Compound, Symmetry, Case, Method, Remark, Result, lab value
ZnTe, F-43m, -1.6% uniaxial strain along [111], bond-order (force field), -, "energy relative to the unstrained structure 1.540 meV/atom; uniaxial stress (+ tensile, − compressive) -1.124 GPa", -
PtNiCuRu, No. 47, -, vdW-DF3-opt1, -, volume per atom 12.7 Å^3/atom, -
copper iodide (CuI), No. 12, -, PET-OMAD-S+D3(BJ) (machine-learned potential), without LO-TO splitting, highest-frequency Γ mode without LO–TO splitting 262 1/cm, "CuI (F-43m): highest zone-centre phonon 126 cm⁻¹ (300 K, inelastic neutron scattering)"
GeO2, Pa-3, -, MACE-MPA-0 (machine-learned potential), -, volume per atom 9.0 Å^3/atom, GeO2 (P42/mnm): volume 9.20 Å³/atom (diffraction)
zincblende beryllia, -, -1% biaxial strain in the (110) plane, MS-B86bl, -, calculated minimum vertical band gap 7.983 eV, "unstrained BeO (wurtzite, P63mc): band gap 10.6 eV"
Ti4FeS4, No. 87, -, DFT-HSE06, -, mean density of states in a window of roughly ±0.4 eV centred on EF 0.329 states/eV per atom; spin polarization around the Fermi energy 2.71 %; maximum local spin moment 2.757 Bohr magnetons, -
ordered Ga0.2In0.8N, No. 119, -, PET-MAD-S 1.6 (machine-learned potential), -, formation energy -0.19 eV per atom, -
Cd2BeS2Te, No. 119, -, SevenNet-l3i5 (machine-learned potential), without LO-TO splitting, highest-frequency Γ mode without LO–TO splitting 494 1/cm, -